Simulation summary

vdW-DF-C09 run on NbSSe (space group No. 186), at 1 GPa finished: calculated band gap = 0.00 eV
DFT (PBEsol) run on In₃PAs₂ (space group No. 156), +1% uniaxial strain along [0001] finished: calculated band gap = 0.00 eV [lab value: unstrained In3PAs2 (alloy, F-43m): band gap 0.7 eV (0 K, transmission edge and photoluminescence)]
HSE06@PBE run on W₄SeS₇ (space group No. 8), -2.4% biaxial strain in the (100) plane finished: calculated band gap = 1.38 eV
DFT (PBEsol) run on BaSrZr₂O₆ (space group No. 38), +3% shear strain between [010] and [001] finished: calculated band gap = 3.31 eV